## C6H10O6 (C2)
r2SCAN results
computed direct band gap: 4.840 eV

## BiCd2SbO6 (R-3), on the lattice of Zn2BiSbO6
GW (G0W0@r2SCAN) results
computed direct band gap: 3.652 eV
median of the optical transition energies: 8.940 eV

## Mg2As2O7 (P-1)
HSE06 results
computed direct band gap: 5.368 eV
median of the optical transition energies: 12.49 eV

## CdPbSSe (R3m), on the lattice of MgPbSSe
LDA results
computed direct band gap: 0.871 eV

## C2HgN2Se2 (C2/m), at 2 GPa
HSE06+D3 results
computed direct band gap: 3.022 eV
hole conductivity effective mass (directional harmonic mean): 0.873 m0

## SnAs4Se7 (P-3m1), +2.4% uniaxial strain along [11-20]
B1WC results
remark: doubtful
computed direct band gap: 0.743 eV

## CoAsO4 (P2/m)
GW (G0W0@HSE06) results
computed direct band gap: 4.652 eV

## PbSr2O4 (I4/mmm), on the lattice of Sr2SnO4
HSE06 results
computed direct band gap: 3.758 eV
expt.: unstrained PbSr2O4 (orthorhombic Pbam): band gap = 1.75 eV (powder, 300 K, UV-Vis diffuse reflectance)

## C17H22B10 (P-1), at 0.5 GPa
HSE06+D3 results
computed direct band gap: 2.831 eV

## B2Al2NP3 (P3m1)
r2SCAN+D3(BJ) results
remark: doubtful: the gap is so narrow that the bands may be crossed or inverted
computed direct band gap: 0.041 eV

## PbHgMg4Se4Te2 (Cm), +1.5% biaxial strain in the (010) plane
SCAN+rVV10 results
computed direct band gap: 1.518 eV

## Mg6GeO8 (Fm-3m), -1.6% biaxial strain in the (001) plane
HSE06 results
computed direct band gap: 6.349 eV
hole conductivity effective mass (directional harmonic mean): 1.244 m0
energy relative to the unstrained structure: 5.257 meV atom⁻¹
⟨σ∥⟩ (tension positive): -5.338 GPa